crystal & symmetry & system & method & remark & result & experiment \\
\hline
Hf$_2$TiSi$_3$O$_{12}$ & P2, no. 3 & - & DFT-PBEsol & - & energy of formation -3.07 eV per atom & - \\
hafnium oxide (HfO$_2$) & Pbca, no. 61 & - & DFT-PBE & - & computed widest gap near the Fermi level 3.998 eV; computed gap between filled and empty levels 3.998 eV & HfO2 (phase not stated): band gap 5.8 eV \\
delta′-niobium nitride & P6$_3$/mmc, no. 194 & - & DFT-PBE & - & density of states within about 0.4 eV of the Fermi level 0.210 states/eV per atom & - \\
Cd$_5$SSe$_4$ & Imm2, no. 44 & (100) face, d$_{slab}$ = 6.5 Å & DFT (r2SCAN) & - & ionization potential 5.92 eV & - \\
Zn3CdTe2Se2 & Cmm2 & - & DFT (r2SCAN) & - & mean distance from Se to its 4 nearest neighbours 2.542 Å & - \\
BiPO$_5$ & Cc, no. 9 & Ge at the Bi position, sublattice concentration 1/6 & DFT-PBE & - & lattice constant a 5.190 Å; lattice constant b 17.89 Å; lattice constant c 4.525 Å; mean distance from the doped site to its 6 nearest neighbours 2.326 Å; change in volume per atom -1.418 % & - \\
PdGa$_5$ & I4/mcm, no. 140 & Si at the Ga position (2-fold site), sublattice concentration 1/20 & DFT (r2SCAN) & - & lattice constant a 6.418 Å; lattice constant c 9.907 Å; mean distance from the doped site to its 2 nearest neighbours 2.429 Å; change in volume per atom -0.442 % & - \\
NaBeAs & P6$_3$/mmc, no. 194 & (11$\bar{2}$0) face, d$_{slab}$ = 7.6 Å & LAK & doubtful: it includes the strain energy of another functional's geometry & surface energy 0.89 J/m² & - \\
CsCl-type rubidium iodide & - & - & PBEsol+D3 & - & computed band gap 3.49 eV & RbI (Fm-3m): optical gap 5.7 eV (lowest absorption peak) \\
LuAu$_2$In & Fm$\bar{3}$m, no. 225 & (110) face, d$_{slab}$ = 7.4 Å & DFT-PBEsol & doubtful: it includes the strain energy of another functional's geometry & surface energy 1.32 J/m² & - \\
hexagonal-diamond germanium & P6$_3$/mmc, no. 194 & (11$\bar{2}$0) face, hydrogen-terminated film, 4.0 Å thick & DFT-PBEsol & - & ionization potential 5.40 eV & - \\
TiNb$_2$C$_3$ & Immm, no. 71 & - & DFT-PBEsol & - & mean distance from Nb to its 6 nearest neighbours 2.209 Å & - \\
Ni6InSnBiSb & Pmm2 & - & DFT-PBEsol & - & density 9.818 g/cm³; mean distance to the nearest neighbour 2.489 Å; lattice constant a 4.186 Å; lattice constant b 5.120 Å; lattice constant c 7.232 Å; mean distance from In to its 8 nearest neighbours 2.684 Å & - \\
TaNbAsP & Pc & - & DFT-PBE & without LO-TO splitting & top optical phonon 369 cm⁻¹ & - \\
1T-zirconium ditelluride & P$\bar{3}$m1, no. 164 & Cl at the Te position, sublattice concentration 1/18 & r²SCAN+D3(BJ) & - & substitution energy -1.21 eV & - \\
NiCuZn$_2$ & Pmmm, no. 47 & (110) face, d$_{slab}$ = 6.3 Å & vdW-DF-C09 & - & work function 4.50 eV & - \\